Simulation summary

crystal & symmetry & functional & result & experimental value \\
\hline
BaSiC3 & P63/mmc & r2SCAN & formation energy -0.24 eV per atom & - \\
GeO2 & Pbca & HSE06 & V/N 9.6 Å³/atom & GeO2 (P42/mnm): volume 9.20 Å³/atom (diffraction) \\